Calculated properties

Q: What does r²SCAN give for CsEuTe2 (P63/mmc, No. 194) (-1.2% [0001] uniaxial strain)?
A: The calculated band gap is 0.00 eV.

Q: What does r²SCAN+rVV10 give for ZnWSe4 (C2/c, No. 15)?
A: The calculated band gap is 0.00 eV.

Q: What does HSE06 give for Ti2CrMo (P4/mmm, No. 123)?
A: The calculated band gap is 0.00 eV.

Q: What does HSE06 give for Ni3Zn2PtCu9 (Cm, No. 8)?
A: The calculated band gap is 0.00 eV.

Q: What does HSE06 give for MnPd (P4/mmm) (at 6 GPa) (remark: not the ground state)?
A: The calculated band gap is 0.00 eV.

Task: estimate the HSE06 result for full-Heusler FeCo2Ga.
Answer: calculated band gap 0.00 eV
In experiments on FeCo2Ga (Fm-3m), the band gap is 0 eV (metallic, no gap).

Task: estimate the optPBE-vdW result for Ag2Cu4Pt (Imm2, No. 44) (+3.6% [100] uniaxial strain).
Answer: calculated band gap 0.00 eV

Q: What does vdW-DF3-opt2 give for C2N4O4Te3 (C2/c, No. 15) (uniaxial [100] strain of +3%, laterally clamped)?
A: The calculated band gap is 0.72 eV.

Q: What does evGW0@r²SCAN give for TlSe-type InGaTe2 (+3% [100] uniaxial strain) (remark: doubtful)?
A: The calculated band gap is 0.51 eV.

Q: What does optB88-vdW give for InGaMgO4 (R3m, No. 160) (-0.8% (0001) biaxial strain)?
A: The calculated band gap is 1.87 eV.

Q: What does WC give for Y2Co3RuGe4 (P-4m2, No. 115)?
A: The calculated band gap is 0.00 eV.

Task: estimate the HSE06 result for Ta2MoO6 (P-31m, No. 162).
Answer: calculated band gap 0.00 eV